First-principles data

compound & symmetry & system & measured & functional & remark & result \\
\hline
SnPt$_3$Te$_8$ & P$\bar{3}$m1 & biaxial ε$_∥$ = +2%, (0001) plane & - & rev-vdW-DF2 & - & density of states within about 0.4 eV of the Fermi energy 0.412 states/eV per atom; strain energy per atom 8.089 meV atom⁻¹; mean in-plane stress σ$_∥$ (positive = tensile) 2.386 GPa \\
HgBrI & Cmc2$_1$ & - & - & HSE06+D3 & - & a-axis length 4.843 Å; lattice parameter b 7.353 Å; c-axis length 13.38 Å; mass per unit volume 5.679 g cm⁻³; mean NN distance 2.517 Å; minimum first-shell distance around I 2.617 Å \\
alpha-perfluoromethane & - & pressurized to 1.5 GPa & CF4 (C2/c) at ambient pressure: volume = 13.28 Å³/atom (diffraction) & HSE06+D3 & - & volume per atom 11.7 Å3/atom \\
CrNi$_2$Al & Pm$\bar{3}$m & - & - & SevenNet-0 (machine-learned potential) & not the ground state & highest zone-center phonon frequency of the computed cell 358.0 cm-1; ΔE relative to the Fm$\bar{3}$m configuration 61.43 meV atom⁻¹ \\
Ge4Sn2S3Se3 & Cm & - & - & GGA-PBEsol & - & formation energy per atom -0.31 eV per atom \\
CaMnIrGe2 & I-4m2 & - & - & GGA-PBEsol & - & formation energy per atom -0.54 eV per atom \\
Cs$_2$NaFeBr$_6$ & Fm$\bar{3}$m & - & - & mBEEF & not the ground state & volume per atom 33.9 Å3/atom \\
GeSb4S7 & P-3m1 & +1.5% biaxial strain in the (0001) plane, other dimensions held & - & r²SCAN+rVV10 & - & mean NN distance 2.704 Å; minimum first-shell distance around S 2.669 Å; longest S bond length in the first coordination shell 2.905 Å \\
Fe$_4$NiGa$_2$ & R$\bar{3}$m & biaxial ε$_∥$ = +1.5%, (0001) plane & - & optB88-vdW & - & density of states within about 0.2 eV of the Fermi energy 0.499 states/eV per atom; spin polarisation of the electronic states near the Fermi level 4.20 %; highest spin magnetic moment among all atomic sites 2.180 μ_B \\
ordered Hg$_{0.6}$Zn$_{0.4}$Te & Cm & - & - & HSE & - & formation energy per atom -0.40 eV per atom \\
Pb$_4$H$_6$Cl$_{10}$Si$_4$ & P$\bar{1}$ & pressurized to 4.5 GPa & - & r²SCAN+D3(BJ) & - & calculated E$_g$ (direct) 1.798 eV \\
InBi$_3$Se$_2$Te$_4$ & Imm2 & - & - & MS-PBEl & - & density of states within about 0.2 eV of the Fermi energy 0.519 states/eV per atom \\
MgGa$_2$HfO$_6$ & R3 & - & - & DD-r²SCANH & - & calculated VBM–CBM gap 6.52 eV \\
TiWO$_5$ & Pmc2$_1$ & - & - & GGA-PBEsol & - & longest O bond length in the first coordination shell 1.880 Å \\
Cd$_2$GeSiN$_4$ & I$\bar{4}$2m & biaxial ε$_∥$ = +3%, (001) plane & - & mBJ & - & effective mass of electrons 0.22 m0 \\
Ba2IrZnO6 & Fm-3m & - & - & GGA-PBEsol & - & net magnetization 0.27 μ_B/atom \\
C22H14N2 & P21/c & at 2 GPa & - & HSE06+D3(BJ) & without LO-TO splitting & highest Γ-point phonon frequency 3603 cm-1 \\
HfFePd$_6$ & P4/mmm & -2.4% (001) biaxial strain, out-of-plane dimension fixed & - & LDA & - & strain energy per atom 26.58 meV atom⁻¹; mean in-plane stress σ$_∥$ (positive = tensile) -13.17 GPa \\
CdCu$_8$ & I4/mmm & - & - & HSE & - & formation energy per atom 0.02 eV per atom \\
Cd$_3$Mg$_2$SSe$_4$ & R3m & - & - & MACE-MPA-0 (machine-learned potential) & - & bulk elastic modulus 44 GPa \\
In$_3$Sb$_2$As & I4/mmm & [110] axis strained uniaxially by +0.8% & - & GGA-PBEsol & - & density of states within about 0.2 eV of the Fermi energy 0.551 states/eV per atom; strain energy per atom 0.347 meV atom⁻¹; axial stress under uniaxial loading (tensile positive) 0.868 GPa \\
Mn2CoGe & F-43m & at 4 GPa & - & HSE & - & calculated VBM–CBM gap 0.00 eV \\
W$_2$CoPtNi$_2$ & P4mm & - & - & r²SCAN+SOC & - & net magnetization 0.34 μ_B/atom \\
Ag6GeSO8 & I41/amd & +1% biaxial strain in the (001) plane, other dimensions held & - & HSE & - & calculated E$_g$ (direct) 0.788 eV \\
Sr2Ag2MnO2Se2 & I4/mmm & - & - & HSE & - & volume per atom 18.9 Å3/atom \\
ScCu$_3$AlO$_6$ & R3m & - & - & MACE-MPA-0 (machine-learned potential) & without LO-TO splitting & highest Γ-point phonon frequency 569 cm-1 \\
Ag$_5$Ga$_3$ & C2/m & - & - & GGA-PBEsol & - & volume per atom 16.4 Å3/atom \\
CSe2 & P42/mnm & - & - & rev-vdW-DF2 & doubtful & effective mass of electrons 1.06 m0 \\
HfTiV$_2$Pd$_{12}$ & I4/mmm & - & - & MACE-MPA-0 (machine-learned potential) & without LO-TO splitting & highest Γ-point phonon frequency 229 cm-1 \\
MoPdPt & Cmmm & - & - & HSE & - & θ$_D$ from elastic constants 377.8 K \\
TaW$_5$Mo$_4$ & P4/mmm & biaxial ε$_∥$ = +1.5%, (001) plane & - & r²SCAN & - & volume per atom 16.3 Å3/atom \\
B20 CoGe & P213 & -0.75% biaxial strain in the (111) plane & unstrained CoGe (Ni3Sn4 type, C2/m): density = 8.24 g/cm³ (pycnometric); unstrained CoGe (cubic B20 (FeSi type), P213): a = 4.631 Å (powder, earlier published value) & r²SCAN & - & a-axis length 4.564 Å; mass per unit volume 9.190 g cm⁻³; mean NN distance 2.353 Å; minimum first-shell distance around Co 2.349 Å; longest Co bond length in the first coordination shell 2.823 Å; strain perpendicular to the (111) plane 0.563 % \\